With DFT-PBEsol, we obtain for ReB2-type RuB2 (P63/mmc) (remark: doubtful: two programs disagree under PBEsol) an electron-phonon coupling constant λ of 0.570. In the lab, RuB2 (Pmmn) shows an electron–phonon coupling constant of 0.37 (polycrystal, by McMillan's formula, McMillan formula).

Calculations on NiPtCl6 (R-3, no. 148) with TASK yield a net moment of 0.25 μB per atom.